DFT results

Calculations on LuSBr (Pmmn) (using the TbSBr cell parameters) with rVV10 yield a calculated bandgap energy of 2.80 eV. With DFT-HSE06, we obtain for ZrSe2 (P6_3mc) (using the TiSe2 cell parameters) a calculated bandgap energy of 0.00 eV. Measurements on unstrained ZrSe2 (1T, P-3m1) find a band gap of 1.2 eV.